With PBE, we obtain for VO2 (space group I4/mmm) (spins ferromagnetic) a volume of 23.6 Å³ per atom. Experimentally, VO2 (P21/c) has a volume of 9.79 Å³/atom (diffraction).